Calculated properties

Task: estimate the PET-OMat-S (machine-learned potential) result for WMnGaC (space group P-6m2).
Answer: V/N 12.3 Å³/atom

Task: estimate the TM result for Cu8Sn (space group I4/mmm).
Answer: V/N 12.3 Å³/atom

Experiment gives AlAs (F-43m) a volume of 22.67 Å³/atom (diffraction).
Q: What does PBEsol+D3 give for wurtzite aluminum arsenide (space group P63mc, hexagonal)?
A: The V/N is 22.9 Å³/atom.

Q: What does DFT-HSE06 give for trigonal MgCdZn4Se6 (space group P3m1, trigonal)?
A: The V/N is 24.6 Å³/atom.

Q: What does DFT-HSE06 give for monoclinic Y4AsC2Se (space group P2/m, monoclinic)?
A: The V/N is 20.0 Å³/atom.

Q: What does DFT-r2SCAN give for Ruddlesden-Popper Sr2SnO4 (space group I4/mmm)?
A: The V/N is 14.9 Å³/atom.

Q: What does r2SCAN+SOC give for tetragonal ScPd6Te (space group P4/mmm, tetragonal)?
A: The V/N is 16.2 Å³/atom.

Task: estimate the r2SCAN+rVV10 result for monoclinic Ga2Hf2O7 (space group C2/m, monoclinic).
Answer: V/N 12.2 Å³/atom

Q: What does rev-vdW-DF2 give for cubic Ni2SiGe (space group Fm-3m, cubic) (P = 12 GPa)?
A: The V/N is 11.6 Å³/atom.

Q: What does DFT-HSE06 give for trigonal Sc6AsN5 (space group P31m, trigonal)?
A: The V/N is 15.8 Å³/atom.

Task: estimate the DFT-PBEsol result for rhombohedral KLaSSe (space group R3m, rhombohedral).
Answer: V/N 29.7 Å³/atom

Task: estimate the rev-vdW-DF2 result for monoclinic Zr2S3Se (space group C2/m, monoclinic).
Answer: V/N 23.8 Å³/atom

Task: estimate the MS0 result for trigonal ULa2O6 (space group P-3m1, trigonal).
Answer: V/N 14.4 Å³/atom

Q: What does DFT-PBEsol give for triclinic ZnHg4S4Se (space group P1, triclinic) (remark: doubtful: two programs disagree under PBEsol)?
A: The V/N is 24.8 Å³/atom.

Q: What does r2SCAN+D3(BJ) give for monoclinic Ga4Se3S (space group Cm, monoclinic) (Cm chemical order, 44% hetero-pairs)?
A: The V/N is 23.8 Å³/atom.

Q: What does DFT-HSE06 give for orthorhombic LiSb3O4Br2 (space group Amm2, orthorhombic) (biaxially strained by -2% in the (100) plane)?
A: The V/N is 17.0 Å³/atom.

Task: estimate the DFT-HSE06 result for cubic Ba2BiAsO6 (space group Fm-3m, cubic).
Answer: V/N 14.4 Å³/atom

Q: What does DFT-PBEsol give for orthorhombic MnFe2CoNi (space group Fmm2, orthorhombic)?
A: The V/N is 10.7 Å³/atom.

Q: What does DFT-r2SCAN give for La3Pt3Bi4 (space group I-43d) (+1% biaxial strain in the (001) plane)?
A: The V/N is 27.0 Å³/atom.

Q: What does DFT-HSE06 give for monoclinic In5AlP6 (space group Pm, monoclinic)?
A: The V/N is 24.7 Å³/atom.

Measurements on BaO2 (I4/mmm) find a volume of 16.52 Å³/atom (diffraction).
Task: estimate the DFT (LDA) result for tetragonal barium peroxide (space group I41/amd, tetragonal).
Answer: V/N 23.3 Å³/atom

Q: What does DFT-r2SCAN give for Nb2GeAs3 (space group P-4m2)?
A: The V/N is 17.4 Å³/atom.

Q: What does DFT-r2SCAN give for rhombohedral Ag3TeSe3Br (space group R3m, rhombohedral)?
A: The V/N is 28.6 Å³/atom.

Task: estimate the PET-OMat-S (machine-learned potential) result for cubic spinel cobalt ferrite (P = 1.5 GPa).
Answer: V/N 11.1 Å³/atom